Calculated properties

Q: What does DFT-r2SCAN give for BaLuAgS3 (#63)?
A: The harmonic average of the effective mass of holes over crystal directions is 0.611 m0.

Q: What does DFT-PBEsol give for ilmenite CdSnO3 (R-3) (+2.4% uniaxial strain along [1-100], other dimensions held) (remark: doubtful)?
A: The harmonic average of the effective mass of holes over crystal directions is 2.838 m0.

Task: estimate the DFT-r2SCAN result for Ge4SnSTe2Se2 (#12).
Answer: volumetric mass density 5.628 g/cm^3, nearest-neighbor distance averaged over all atoms 2.663 angstrom, lattice parameter a 13.12 angstrom, lattice constant b 5.828 angstrom, c-axis length 9.176 angstrom and conventional unit-cell parameter β 134.0 °

Task: estimate the DFT-PBEsol result for Mo3Ru3Ga2 (#160) ((0001)-plane biaxial strain: +2%).
Answer: mean atomic volume 14.5 Å³/atom

Q: What does r2SCAN+rVV10 give for VIr3 (#139)?
A: The mean atomic volume is 13.7 Å³/atom.
When VIr3 (Pm-3m) is measured, the volume is 13.85 Å³/atom (diffraction).

Q: What does MACE-MPA-0 (machine-learned potential) give for In2Al5As6P (#160)?
A: The G_H is 29.78 GPa, the isotropic Young's modulus in the Voigt–Reuss–Hill (VRH) scheme is 78.66 GPa, the C11 is 123.9 GPa, the C12 is 53.30 GPa, the C13 is 42.46 GPa and the C33 is 132.7 GPa.

Q: What does r2SCAN+rVV10 give for Pb3HgTe4 (#123)?
A: The density of states N(E) averaged over approximately E_F ± 0.2 eV is 0.364 states/eV per atom.

Task: estimate the DFT-r2SCAN result for Fe5Si7 (#107) ((001)-plane biaxial strain: -1%) (remark: doubtful).
Answer: mean atomic volume 12.4 Å³/atom